1. Ba2LuBiO6 in R-3: r2SCAN high-frequency edge of the phonon DOS 689 cm-1, DOS-weighted average phonon frequency ω_av 261 cm-1, Θ_D from the first moment of the phonon DOS 501 K, largest gap in the vibrational density of states (VDOS) 128 cm-1, energy of zero-point lattice vibrations 48.6 meV per atom, heat capacity per unit mass at constant volume and 298 K 0.281 J g⁻¹ K⁻¹
2. MnP-type PtGe in Pnma: r2SCAN high-frequency edge of the phonon DOS 253 cm-1, DOS-weighted average phonon frequency ω_av 138 cm-1, Θ_D from the first moment of the phonon DOS 266 K, largest gap in the vibrational density of states (VDOS) 0 cm-1, energy of zero-point lattice vibrations 25.8 meV per atom, heat capacity per unit mass at constant volume and 298 K 0.178 J g⁻¹ K⁻¹ [measured: Debye temperature = 274 K (orthorhombic MnP-type, ceramic, calorimetric, low-temperature specific heat fit below 6 K)]
3. H3 Nd1 O9 S2 in P21/c: r2SCAN+rVV10 high-frequency edge of the phonon DOS 3314 cm-1, highest LO phonon frequency at Γ 3314 cm-1, DOS-weighted average phonon frequency ω_av 729 cm-1, Θ_D from the first moment of the phonon DOS 1398 K, largest gap in the vibrational density of states (VDOS) 1554 cm-1, energy of zero-point lattice vibrations 135.6 meV per atom
4. ordered BeTe0.75Se0.25 in P-4m2: r2SCAN high-frequency edge of the phonon DOS 566 cm-1, DOS-weighted average phonon frequency ω_av 288 cm-1, Θ_D from the first moment of the phonon DOS 552 K, largest gap in the vibrational density of states (VDOS) 181 cm-1, energy of zero-point lattice vibrations 53.5 meV per atom, heat capacity per unit mass at constant volume and 298 K 0.330 J g⁻¹ K⁻¹